Calculated properties

crystal	space group	system	theory	remark	result	experimental value
AlGa3PAs2Sb	P1	-	HSE06 hybrid DFT	-	unit-cell parameter a 5.742 Å; unit cell dimension b 5.742 Å; unit cell dimension c 7.027 Å; theoretical density 4.729 g cm⁻³; average nearest-neighbour interatomic distance 2.443 Å	-
rhombohedral NaLi₂Rh₃S₆	R-3, no. 148	-	HSE06 hybrid DFT	-	unit-cell parameter a 6.159 Å; unit cell dimension c 17.98 Å; theoretical density 4.537 g cm⁻³; average nearest-neighbour interatomic distance 2.455 Å	-
orthorhombic Pb₂Mg₆Se₄Te₃S	Fmm2, no. 42	(001) biaxial strain, ε = -2%	HSE06 hybrid DFT	-	unit-cell parameter a 8.579 Å; unit cell dimension b 8.701 Å; unit cell dimension c 26.45 Å; theoretical density 4.344 g cm⁻³; average nearest-neighbour interatomic distance 2.635 Å; minimum first-shell distance around Te 2.751 Å	-
tetragonal MnNi₂Al₃	P4/mmm, no. 123	-	r2SCAN meta-GGA	-	unit-cell parameter a 2.820 Å; unit cell dimension c 9.363 Å; theoretical density 5.648 g cm⁻³; average nearest-neighbour interatomic distance 2.504 Å	-
tetragonal AgCuPS₄	I-4, no. 82	-	r2SCAN meta-GGA	-	unit-cell parameter a 5.921 Å; unit cell dimension c 8.607 Å; theoretical density 3.639 g cm⁻³; average nearest-neighbour interatomic distance 2.145 Å; minimum first-shell distance around P 2.045 Å; maximum distance from P to its first-shell neighbors 2.045 Å	-
monoclinic TiNiCu₂	P2₁/m, no. 11	(001) biaxial strain, ε = +1%	r2SCAN meta-GGA	-	unit-cell parameter a 5.152 Å; unit cell dimension b 3.807 Å; unit cell dimension c 5.489 Å; theoretical density 7.750 g cm⁻³; average nearest-neighbour interatomic distance 2.464 Å; minimum first-shell distance around Ni 2.412 Å	-
trigonal Pu₂O₂S	P-3m1, no. 164	uniaxial strain ∥ [0001]: +0.8%	DFT (PBEsol)	-	unit-cell parameter a 3.803 Å; unit cell dimension c 6.594 Å; theoretical density 11.10 g cm⁻³; average nearest-neighbour interatomic distance 2.399 Å; minimum first-shell distance around S 2.846 Å; maximum distance from S to its first-shell neighbors 2.846 Å	unstrained Pu2O2S (Ce2O2S type, P-3m1): a = 3.93, c = 6.77 Å; unstrained Pu2O2S (P-3m1): density = 9.95 g/cm³ (X-ray)
Mo5Ge3	I4/mcm	+1.5% uniaxial strain along [001]	r2SCAN meta-GGA	-	unit-cell parameter a 9.811 Å; unit cell dimension c 5.033 Å; theoretical density 9.565 g cm⁻³; average nearest-neighbour interatomic distance 2.562 Å; minimum first-shell distance around Ge 2.516 Å; maximum distance from Ge to its first-shell neighbors 2.852 Å	unstrained Mo5Ge3 (W5Si3 type, I4/mcm): a = 9.837, c = 4.973 Å
monoclinic Ba₂BiSbO₆	-	-	DFT (PBEsol)	-	unit-cell parameter a 10.41 Å; unit cell dimension b 6.014 Å; unit cell dimension c 6.085 Å; theoretical density 7.487 g cm⁻³; average nearest-neighbour interatomic distance 2.174 Å; ∠(a, c) of the conventional cell 125.3 degrees	-
tetragonal Ca₂SbH	P4/nmm, no. 129	-	HSE06 hybrid DFT	-	unit-cell parameter a 4.609 Å; unit cell dimension c 8.645 Å; theoretical density 3.670 g cm⁻³; average nearest-neighbour interatomic distance 2.535 Å	-
orthorhombic C₄H₁₀N₂O₄	Pccn, no. 56	(010) biaxial strain, ε = -2%	r2SCAN+D3(BJ)	-	unit-cell parameter a 7.472 Å; unit cell dimension b 8.667 Å; unit cell dimension c 10.02 Å; theoretical density 1.537 g cm⁻³; average nearest-neighbour interatomic distance 1.119 Å; minimum first-shell distance around O 1.246 Å	C4H10N2O4 (Pccn): a = 7.782, b = 8.642, c = 10.23 Å (293 K, diffraction, on the paper's own axes)
rhombohedral Co₃AgPd₂Sb₆	R-3, no. 148	-	r2SCAN meta-GGA	-	unit-cell parameter a 6.941 Å; unit cell dimension c 16.32 Å; theoretical density 8.986 g cm⁻³; average nearest-neighbour interatomic distance 2.596 Å	-
AgZrNO	P4/mmm	at 2.5 GPa	r2SCAN meta-GGA	-	unit-cell parameter a 3.324 Å; unit cell dimension c 4.403 Å; theoretical density 7.820 g cm⁻³; average nearest-neighbour interatomic distance 2.202 Å; minimum first-shell distance around N 2.202 Å; maximum distance from N to its first-shell neighbors 2.350 Å	-
monoclinic Zn₃AsCl₃	Pm, no. 6	-	r2SCAN meta-GGA	-	unit-cell parameter a 6.548 Å; unit cell dimension b 4.035 Å; unit cell dimension c 6.730 Å; theoretical density 3.528 g cm⁻³; average nearest-neighbour interatomic distance 2.352 Å; ∠(a, c) of the conventional cell 92.60 degrees	-
tetragonal BiOBr	P4/nmm, no. 129	(001) biaxial strain, ε = -3%	HSE06+D3	-	unit-cell parameter a 3.780 Å; unit cell dimension c 8.832 Å; theoretical density 8.024 g cm⁻³; average nearest-neighbour interatomic distance 2.570 Å; minimum first-shell distance around O 2.287 Å; maximum distance from O to its first-shell neighbors 2.287 Å	unstrained BiOBr (P4/nmm): a = 3.916, c = 8.077 Å (diffraction); unstrained BiOBr (P4/nmm): density = 8.1 g/cm³
Zr6MnSn2	P-62m	at 6 GPa	r2SCAN meta-GGA	-	unit-cell parameter a 7.882 Å; unit cell dimension c 3.424 Å; theoretical density 7.570 g cm⁻³; average nearest-neighbour interatomic distance 2.794 Å; minimum first-shell distance around Zr 2.570 Å; maximum distance from Zr to its first-shell neighbors 3.424 Å	-
monoclinic C₈H₈BrNO₂	P2₁, no. 4	-	r2SCAN+D3(BJ)	doubtful: two programs disagree under rVV10	unit-cell parameter a 3.851 Å	a = 3.985, b = 9.108, c = 12.141 Å (single crystal, 296 K, single-crystal X-ray diffraction, on the paper's own axes)
monoclinic PbGe₂Cl₆	C2/m, no. 12	uniaxial strain ∥ [100]: -1%	r2SCAN+rVV10	-	unit-cell parameter a 12.84 Å; unit cell dimension b 7.769 Å; unit cell dimension c 5.919 Å; theoretical density 3.353 g cm⁻³; average nearest-neighbour interatomic distance 2.400 Å; minimum first-shell distance around Ge 2.334 Å	-
orthorhombic Pt₂Ag₅Au₅	Pmmm, no. 47	-	r2SCAN meta-GGA	-	unit-cell parameter a 4.046 Å; unit cell dimension b 4.119 Å; unit cell dimension c 12.23 Å; theoretical density 15.60 g cm⁻³; average nearest-neighbour interatomic distance 2.856 Å; minimum first-shell distance around Au 2.822 Å	-
orthorhombic HfSc₂Pt₂Ag₃	Amm2, no. 38	under an applied pressure of 20 GPa	r2SCAN meta-GGA	-	unit-cell parameter a 3.076 Å; unit cell dimension b 12.23 Å; unit cell dimension c 7.059 Å; theoretical density 12.28 g cm⁻³; average nearest-neighbour interatomic distance 2.673 Å; minimum first-shell distance around Hf 2.645 Å	-
tetragonal MnIrCoAl	P4/nmm, no. 129	uniaxial strain ∥ [001]: +1.6%	DFT (PBEsol)	-	unit-cell parameter a 4.120 Å; unit cell dimension c 5.911 Å; theoretical density 11.03 g cm⁻³; average nearest-neighbour interatomic distance 2.523 Å; minimum first-shell distance around Al 2.540 Å; maximum distance from Al to its first-shell neighbors 2.559 Å	-
orthorhombic GaAlN₂	Pca2₁, no. 29	-	r2SCAN meta-GGA	-	unit-cell parameter a 5.447 Å; unit cell dimension b 6.291 Å; unit cell dimension c 5.091 Å; theoretical density 4.749 g cm⁻³; average nearest-neighbour interatomic distance 1.899 Å	-
Cu2HgGeSeTe3	Cm	-2.4% biaxial strain in the (001) plane	r2SCAN meta-GGA	-	unit-cell parameter a 8.403 Å; unit cell dimension b 8.421 Å; unit cell dimension c 7.335 Å; theoretical density 6.686 g cm⁻³; average nearest-neighbour interatomic distance 2.502 Å; minimum first-shell distance around Hg 2.723 Å	-
2H-NbSe₂	P6₃/mmc, no. 194	uniaxial strain ∥ [11-20]: +2%	r2SCAN+D3(BJ)	-	unit-cell parameter a 3.458 Å; unit cell dimension c 12.86 Å; theoretical density 6.171 g cm⁻³; average nearest-neighbour interatomic distance 2.593 Å; minimum first-shell distance around Se 2.593 Å; maximum distance from Se to its first-shell neighbors 2.609 Å	unstrained NbSe2 (2H (C27), P63/mmc): a = 3.44 Å; unstrained NbSe2 (P63/mmc): density = 6.3 g/cm³